First-principles data

Within HSE06, K2O2 (Immm) is found to have a calculated E_gap of 3.98 eV.

Within r2SCAN+rVV10, TlAgZr2Se5 (P21/m) is found to have a calculated E_gap of 0.82 eV.

tetragonal TlCuSe (P4/nmm) was studied in HSEsol, where its calculated E_gap equals 0.52 eV. As measured, TlCuSe (P4/nmm) has a band gap of 0.56 eV (polycrystal, doped, Arrhenius fit of Hall carrier density).

Within r2SCAN+rVV10, cubic Li2YbPb (Fm-3m) is found to have a calculated E_gap of 0.00 eV.

rhombohedral RbLuO2 (R-3m) was studied in r2SCAN, where its calculated E_gap equals 3.80 eV.

Within HSE06, AgBiSe2 (P63mc) is found to have a calculated E_gap of 1.05 eV. In the lab, AgBiSe2 (P-3m1) shows a band gap of 0.6 eV (at an unstated temperature).

Within r2SCAN+rVV10, tetragonal CsNaMn2As2 (P4/nmm) is found to have a calculated E_gap of 1.15 eV.

Within HSE06, tetragonal Rb3Pd4F12 (P4/mmm) is found to have a calculated E_gap of 1.19 eV.

orthorhombic AgSrLuTe3 (Cmcm) was studied in HSE06, where its calculated E_gap equals 1.44 eV.

Within r2SCAN+U, orthorhombic Fe3VO6 (Pna2_1) is found to have a calculated E_gap of 0.81 eV.

Within HSE06, hexagonal RbSnF3 (P6_3mc) is found to have a calculated E_gap of 5.44 eV.

monoclinic Pb2VO3F3 (Cm) was studied in r2SCAN, where its calculated E_gap equals 2.69 eV.

cubic Hf2TiN4 (Fd-3m) was studied in HSE06, where its calculated E_gap equals 1.65 eV.

cubic Lu2Rh6B (Fm-3m) was studied in r2SCAN, where its calculated E_gap equals 0.00 eV.

Within HSEsol, tetragonal TmAgTe2 (remark: 4f levels left out) is found to have a calculated E_gap of 1.40 eV.

Within HSE06, orthorhombic ThRu2P2 (Pnma) is found to have a calculated E_gap of 0.55 eV.